First-principles data

| Crystal | Space group | Case | Theory | Remark | ε$_s$ | observed |
|---|---|---|---|---|---|---|
| BaRaCaSeO6 | F-43m | - | PBEsol | - | 16 | - |
| AlIn$_3$P$_3$As | R3m | - | PBEsol | doubtful | 14 | - |
| wolframite-type NbScO$_4$ | - | -2% uniaxial strain along [001] | r2SCAN | - | 24 | - |
| Br<sub>4</sub>CsOTa | C2 | - | r2SCAN | - | 7 | - |
| AgNa2LaI6 | R3 | - | PBEsol | - | 10 | - |
| NbTa$_2$LiO$_8$ | C2 | - | r2SCAN | - | 28 | - |
| BaMg2As2O8 | R-3 | at 1.5 GPa | r2SCAN | - | 9 | - |
| WCaO$_4$ | P2/c | -0.8% biaxial strain in the (100) plane | r2SCAN | - | 14 | unstrained WCaO4 (I41/a): static permittivity = 10.7 (powder, microwave permittivity measurement) |
| SiGe7O16 | P1 | - | r2SCAN | - | 7 | - |
| Cu$_2$BeBrCl$_3$ | Cm | - | PBEsol | - | 6 | - |
| Bi$_2$YLaO$_4$Se$_2$ | Amm2 | - | r2SCAN | - | 47 | - |
| ordered CaS$_{0.2}$Se$_{0.8}$ | Immm | - | PBEsol | - | 12 | - |
| GaB$_4$As$_3$PSb | P1 | - | r2SCAN | - | 11 | - |
| chalcopyrite MgSiP2 | I-42d | +2.25% shear strain between [100] and [001] | PBEsol | doubtful | 11 | - |
| MgCu$_2$Sr$_2$O$_2$Se$_2$ | I4/mmm | - | PBEsol | doubtful | 16 | - |
| K$_2$TeO$_4$ | I4/mmm | - | PBEsol | - | 14 | - |
| HfTi3Sn2C6 | P3m1 | - | PBEsol | doubtful | 23 | - |
| MgAl2Se4 | I-42m | - | r²SCAN+D3(BJ)-ATM | - | 7 | - |
| In1 S1 Sc1 Se3 Zn1 | P1, triclinic | - | PBEsol | - | 11 | - |
| rutile GeO$_2$ | P4$_2$/mnm | +3.6% shear strain between [001] and [100] | PBEsol | - | 14 | unstrained GeO2 (P42/mnm): static permittivity = 14.5 (single crystal, in the basal plane, infrared reflectance) |
| Zn$_2$MgO$_3$ | Cmc2$_1$ | - | PBEsol | - | 8 | - |
| Zn$_4$SSe$_2$Te | Pmm2 | - | PBEsol | doubtful | 11 | - |
| BiYNa$_2$Te$_3$Se | Pm | - | PBEsol | - | 22 | - |
| CuAlSnS4 | I-4 | - | PBEsol | doubtful | 10 | - |